Calculated properties

formula, symmetry, system, method, result, observed
half-Heusler ScNiSb, -, +2.4% strain applied along the [001] axis, hybrid DFT (HSE06), theoretical bandgap energy 0.33 eV, unstrained ScNiSb (F-43m): band gap 0.38 eV (Arrhenius fit of resistivity)
tetragonal Zn₂TeS, P-4m2, -, WC, formation energy referenced to the F-43m phases of ZnTe and ZnS 62.90 meV atom⁻¹, -